Simulation summary

Calculations on Br (elemental bromine) [Cmce, No. 64] with r2SCAN+D3(BJ) yield a calculated density of 4.248 g/cm3, an avg. NN distance r_NN of 2.354 Å, an a of 6.860 Å, a cell length b of 4.193 Å, a unit-cell parameter c of 8.686 Å and an average Br-site bond length (first coordination sphere) of 2.354 Å. Measurements on it find a density of 4.2 g/cm³ (orthorhombic, 0 K) and a = 6.67, b = 4.48, c = 8.72 Å (123 K, diffraction, on the paper's own axes).
Calculations on YCo2Zn [Pmma, No. 51] with DFT (LDA) yield a density of electronic states g(E) within roughly 0.2 eV on either side of the Fermi level of 1.333 states/eV per atom, a DOS spin polarization near E_F of -48.00 % and a largest atomic spin magnetic moment of 1.302 μB.
With RPA@r2SCAN, we obtain for InB3N4 [Cm, No. 8] a formation energy of -0.59 eV atom⁻¹.
With rev-vdW-DF2, we obtain for cotunnite (plumbous chloride) (under +2.25% shear between [010] and [100]) a hole effective mass (harmonic mean over directions) of 2.036 m0.
With WC, we obtain for AgBGeS4 [I-4] an electron effective mass of 0.38 m0.
With BEEF-vdW, we obtain for FeCo2Pt5 [Cmmm, No. 65] (remark: doubtful: it includes the strain energy of another functional's geometry) a formation energy of -0.08 eV atom⁻¹.
With hybrid DFT (HSE06), we obtain for ZrMnO4 [P21/c, No. 14] a computed E_g^dir of 2.358 eV and a largest atomic spin magnetic moment of 2.943 μB.
Calculations on Na4SrCO [P-6m2] with DFT (r2SCAN) yield a density of electronic states g(E) within roughly 0.2 eV on either side of the Fermi level of 0.261 states/eV per atom.